crystal & space group & case & functional & remark & result & experiment \\
\hline
BaCd$_3$O$_4$ & Cmmm & - & MACE-MPA-0 (machine-learned potential) & - & volume 19.2 Å³/atom & - \\
CaMgPd$_2$Ga$_2$ & P$\bar{3}$m1 & - & r2SCAN & - & energy of formation -0.70 eV/atom & - \\
Sr$_2$FeAuP$_2$ & P$\bar{6}$m2 & - & PBEsol & not the ground state & energy of formation -0.69 eV/atom & - \\
Pb$_2$SnS$_3$ & P$\bar{3}$m1 & - & HSE06 & - & theoretical band gap 0.27 eV & - \\
Zr3CuAl3Ge2 & P-62m & - & PET-MAD-S 1.6 (machine-learned potential) & - & bulk modulus 125 GPa & - \\
SrMg$_2$H$_6$ & P4/mmm & external pressure of 12 GPa & r2SCAN & without LO-TO splitting & top optical phonon 2250 cm-1 & - \\
NbRu$_3$ & I4/mmm & lattice parameters set to NbAl$_3$ values & HSE06 & - & theoretical band gap 0.00 eV & unstrained NbRu3 (phase not stated): band gap 0 eV (a metal, no gap) \\
FeB-type manganese monoboride & Pnma & +2% biaxial strain in (100), no Poisson relaxation & PBEsol & - & net moment 0.91 μB/atom & unstrained MnB (Pnma): saturation moment per atom 0.9153 μB (polycrystal, 96.2% dense, 5 K, SQUID magnetometry) \\
ZrTaAl & Imma & - & LDA & - & density of states within about 0.2 eV of the Fermi level 0.832 states/eV per atom & - \\
Al$_2$Se$_2$Te & I4$_1$md & - & OFR2 & doubtful & hole mass (harmonic mean over directions) 1.687 m_e & - \\
MgZn$_2$Cd$_3$Se$_3$Te$_3$ & Cm & - & PBEsol & - & energy of formation -0.54 eV/atom & - \\
WMo$_2$ & Cmcm & - & PBEsol & - & density of states within about 0.2 eV of the Fermi level 0.574 states/eV per atom; Drude plasma energy (mean over directions) 7.878 eV; resistivity times mean free path, ρλ (mean over directions) 7.132 10⁻¹⁶ Ω m² & - \\